DFT results

InAl$_4$P$_2$Sb$_3$ (Cm, monoclinic) by r2SCAN-L -> volume 26.2 Å³/atom
Mg$_2$CdZn$_2$Se$_5$ (R3m, rhombohedral) by PET-OMat-S (machine-learned potential) -> volume 26.2 Å³/atom
RhCuTe$_4$ (P2/m, monoclinic), 4 GPa by DFT-HSE06 -> volume 23.3 Å³/atom
BaSc$_2$S$_2$Se$_2$ (Cccm, orthorhombic) by DFT-PBEsol -> volume 28.9 Å³/atom
CsCu3S2 (P-3m1) by vdW-DF3-opt2 -> volume 25.8 Å³/atom
hexagonal diamond Si (P63/mmc), -3% biaxial strain in the (10-10) plane by PET-OMAD-S (machine-learned potential) -> volume 19.2 Å³/atom; vs experimental value: unstrained Si (Fd-3m): volume = 20.02 Å³/atom (300 K, diffraction)
YGa$_3$N$_4$ (I-42m, tetragonal) by PET-OMAD-S (machine-learned potential) -> volume 12.8 Å³/atom
GaAl$_3$As$_2$PSb (Cm, monoclinic) by PET-OMat-S (machine-learned potential) -> volume 24.4 Å³/atom
Ga2BAs3 (I-4m2), -1.5% biaxial strain in the (001) plane by MS-PBEl -> volume 19.4 Å³/atom
SnPtS$_4$ (P-3m1, trigonal) by r2SCAN+rVV10 -> volume 20.9 Å³/atom
SrAlO$_3$ (Pm-3m, cubic) by PET-OMat-S (machine-learned potential) -> volume 11.3 Å³/atom
Rh$_4$Sn$_3$Pb$_5$ (P-43m, cubic) by DFT-PBEsol -> volume 22.8 Å³/atom
lithium tetraiodozincate (Cmmm, orthorhombic) by DFT-PBEsol -> volume 28.5 Å³/atom; vs experimental value: Li2ZnI4 (Pnma): volume = 31.79 Å³/atom (diffraction)
BaCdS2 (R-3m) by DFT-PBEsol -> volume 37.6 Å³/atom; vs experimental value: BaCdS2 (Pnma): volume = 26.38 Å³/atom (diffraction)
La$_2$TaNb$_3$Ru$_4$ (C222, orthorhombic) by DFT-PBEsol -> volume 20.3 Å³/atom
rock-salt MgSe (Fm-3m), -3% biaxial strain in the (001) plane by WC -> volume 19.4 Å³/atom
wurtzite-kesterite AZTS by DFT-HSE06 -> volume 23.4 Å³/atom
SrMgAg (P4/nmm, tetragonal) by rev-vdW-DF2 -> volume 28.0 Å³/atom
NiAlP (F-43m, cubic) by r2SCAN+rVV10 -> volume 13.3 Å³/atom
Ag2CuTaTe4 (P-42m), pressurized to 6 GPa by rev-vdW-DF2 -> volume 26.3 Å³/atom
TaMo$_5$ (Cmmm, orthorhombic), 5 GPa by DFT-PBEsol -> volume 15.4 Å³/atom
KLaPo2 (P63/mmc) by DFT-PBEsol -> volume 40.2 Å³/atom
BaHBrCl (Pm, monoclinic), 4 GPa by DFT-HSE06 -> volume 24.4 Å³/atom
Ca$_2$MgGa$_3$ (R-3m, rhombohedral) by r2SCAN+D3(BJ)-ATM -> volume 21.3 Å³/atom
ZnCdGeSiAs$_4$ (I-4, tetragonal) by MACE-MPA-0 (machine-learned potential) -> volume 24.4 Å³/atom
LuGaB2O6 (R-3) by PET-OMAD-S (machine-learned potential) -> volume 10.0 Å³/atom
Zn$_2$SnTe$_2$Se$_2$ (P2, monoclinic), 6 GPa by PET-MAD-S 1.6 (machine-learned potential) -> volume 25.6 Å³/atom
MgYSn$_2$ (P4/mmm, tetragonal) by vdW-DF -> volume 26.3 Å³/atom
Zr$_2$ZnC (P6$_3$/mmc, hexagonal) by optB86b-vdW -> volume 16.9 Å³/atom
TiNiPd$_2$ (P4/mmm, tetragonal), 9 GPa by TM -> volume 13.1 Å³/atom
CsCaCO$_3$F (P-6m2, hexagonal) by SevenNet-0 (machine-learned potential) -> volume 16.8 Å³/atom; vs experimental value: CsCaCO3F (P-62m): volume = 16.19 Å³/atom (293 K, diffraction)
sodium metagallate (R-3m, rhombohedral), under biaxial strain of +2% in the (0001) plane by DFT-HSE06 -> volume 10.6 Å³/atom; vs experimental value: unstrained NaGaO2 (Pna21): volume = 13.12 Å³/atom (diffraction)